AgCuAl2 (space group P-6m2) (-1.5% biaxial strain in the (0001) plane) was studied in DFT-PBEsol, where its minimum optical phonon frequency ω_min at the Γ point (imaginary modes negative) equals 72.93 cm⁻¹.
Within HSEsol, rutile TiO2 (at 2.5 GPa) is found to have a theoretical band-gap energy of 3.23 eV. Experimentally, TiO2 (rutile, P42/mnm) at ambient pressure has a band gap of 3.0 eV.
Within PET-OMat-S (machine-learned potential), FeTi (space group Pm-3m) is found to have a shear modulus (VRH average) of 93.75 GPa, a Hill Young's modulus E_H of 240.3 GPa, a C11 of 347.1 GPa, a C12 of 101.3 GPa, a C44 of 78.11 GPa and a Poisson's ratio (Voigt–Reuss–Hill average) of 0.281. Measurements on it find a C11 of 310 GPa (B2 (CsCl type), ultrasonic resonance and velocity), a C12 of 86 GPa (B2 (CsCl type), ultrasonic resonance and velocity) and a C44 of 74.9 GPa (B2 (CsCl type), ultrasonic resonance and velocity).
Within SCAN, SrZrO2Se (space group P4/mmm) is found to have a cell volume per atom of 18.9 Å3/atom.
Within revPBE, IrPt2TiSi4 (space group Pm) (on the lattice of IrPt2NiSi4) (remark: doubtful) is found to have a density of states within about 0.2 eV of the Fermi energy of 0.323 states/eV per atom.
Within DFT-PBEsol, Pb2Si2CGe3 (space group Amm2) (on the lattice of Sn2Si2CGe3) is found to have a ⟨d_NN⟩ of 2.271 Å and a mean first-shell distance at the Pb site of 2.682 Å.
WMoTe4 (space group P21/m) (-3.6% uniaxial strain along [010]) was studied in PBE+D3(BJ), where its theoretical band-gap energy equals 0.00 eV.
Within PW91, MgCdCo4O6 (space group P3m1) is found to have a maximum local spin moment of 2.606 μ_B.
Within DFT-PBE, WSO6 (space group P4mm) (remark: doubtful) is found to have an orientationally averaged effective hole mass (harmonic average) of 1.492 m0.
Within PET-MAD-S 1.6+D3(BJ) (machine-learned potential), PbSi2C3 (space group Imm2) (+2.4% uniaxial strain along [010], other dimensions held) (remark: without LO-TO splitting) is found to have a highest-frequency Γ mode without LO–TO splitting of 807 cm⁻¹.
Within PBE+U, Cu2Mn2OF6 (space group Fd-3m) is found to have a cell volume per atom of 12.5 Å3/atom.
Nb4VN5 (space group C2/m) was studied in PET-OMat-S (machine-learned potential) (remark: not the ground state), where its cell volume per atom equals 10.7 Å3/atom.
beta1-NiZn (+1% uniaxial strain along [110]) was studied in DFT-PBE, where its cell volume per atom equals 12.1 Å3/atom. As measured, unstrained NiZn (P4/mmm) has a volume of 12.19 Å³/atom (diffraction).
Within GFN1-xTB (tight binding), WNbS4 (space group P-6m2) (+1% biaxial strain in the (0001) plane) is found to have a density of states within about 0.2 eV of the Fermi energy of 0.761 states/eV per atom, an E_strained − E_unstrained of 2.161 meV/atom and a mean in-plane stress σ_∥ (positive = tensile) of 1.826 GPa.
Sn4AsF4Cl (space group Cm) (+2% biaxial strain in the (010) plane) was studied in vdW-DF2, where its theoretical band-gap energy equals 0.54 eV.
Within PBE0@PBE, GaAl2N3 (space group P3m1) is found to have a theoretical band-gap energy of 4.74 eV. When GaAl2N3 (alloy, P63mc) is measured, the band gap is 4.87 eV (film, optical transmittance and reflectance).
HfZrW2Mo2 (space group Imm2) was studied in PET-MAD-S 1.6 (machine-learned potential), where its shear modulus (VRH average) equals 82.13 GPa and its Hill Young's modulus E_H equals 212.7 GPa.
Within DFT-PBE, Sc4GaAl3N8 (space group Pm) (remark: doubtful: it includes the strain energy of another functional's geometry) is found to have a formation energy from the elements of -1.53 eV per atom.
CuBiTe2 (space group R-3m) (at 6 GPa) was studied in r2SCAN+rVV10, where its density of states within about 0.2 eV of the Fermi energy equals 0.283 states/eV per atom and its ⟨v_F⟩ equals 7.450 10⁵ m/s.
Ni3Zn3Pb2 (space group Pmm2) was studied in MACE-MPA-0 (machine-learned potential) (remark: without LO-TO splitting), where its highest-frequency Γ mode without LO–TO splitting equals 206 cm⁻¹.
Within DFT-PBEsol, rhombohedral BaTiO3 (space group R3m) (+1.5% uniaxial strain along [0001]) (remark: doubtful) is found to have an electron band mass of 1.05 m0. When unstrained BaTiO3 (P4mm) is measured, the electron mass is 6.5 m_e.
Al2PSb (space group R3m) was studied in r2SCAN+D3(BJ) (remark: doubtful: it includes the strain energy of another functional's geometry), where its formation energy from the elements equals -0.38 eV per atom.
Y2Te2S (space group R-3m) (on the lattice of Bi2Te2S) was studied in PBE+D3(BJ) (remark: without LO-TO splitting), where its highest-frequency Γ mode without LO–TO splitting equals 224 cm⁻¹.
Within DFT-PBEsol, TaO2F (space group P42/mmc) (-1.6% biaxial strain in the (100) plane) is found to have a lattice parameter c of 7.596 Å, a crystal density of 6.605 g/cc, a ⟨d_NN⟩ of 1.929 Å, a d_min(Ta–first shell) of 1.898 Å, a longest center-to-vertex distance in the Ta coordination polyhedron of 1.977 Å and a strain perpendicular to the (100) plane of 0.201 %.
Within HSE06@PBE, Mo2S3Se (space group P3m1) (-1% uniaxial strain along [1-100]) is found to have a theoretical band-gap energy of 1.17 eV. When Mo2S3Se (alloy, P63/mmc) is measured, the optical gap is 1.79 eV (1 layer, photoluminescence).
Pt3Sn7 (space group Im-3m) was studied in PW91, where its density of states within about 0.4 eV of the Fermi energy equals 0.425 states/eV per atom.
Within DFT-PBE, In2TeS (space group Ima2) (+4.5% shear strain between [100] and [010]) is found to have a ⟨d_NN⟩ of 2.826 Å, a d_min(Te–first shell) of 2.838 Å and a longest center-to-vertex distance in the Te coordination polyhedron of 2.843 Å.
Within DFT-PBE, NiAs-type MnAs is found to have a density of states within about 0.2 eV of the Fermi energy of 0.676 states/eV per atom, a ⟨v_F⟩ of 3.472 10⁵ m/s, a spin polarisation of the electronic states near the Fermi level of -20.25 % and a maximum local spin moment of 2.898 μ_B. In the lab, it shows an ordered moment of 3.4 μB (NiAs type, for Mn).
Within PET-OMat-S (machine-learned potential), a sheet of Bi2Te2S (+3.6% uniaxial strain along a shortest lattice vector, other dimensions held) is found to have a minimum optical phonon frequency ω_min at the Γ point (imaginary modes negative) of 31.17 cm⁻¹.
Ga4AlP5 (space group R3m) was studied in DFT-PBEsol, where its minimum optical phonon frequency ω_min at the Γ point (imaginary modes negative) equals 58.07 cm⁻¹.
A sheet of HfPtS2Se2 (+3.2% biaxial strain in its plane) was studied in DFT-PBEsol (remark: doubtful), where its valence band maximum below the vacuum level equals 5.91 eV.
GeInSbSe4 (space group I-4m2) was studied in DFT-PBEsol, where its cell volume per atom equals 24.8 Å3/atom.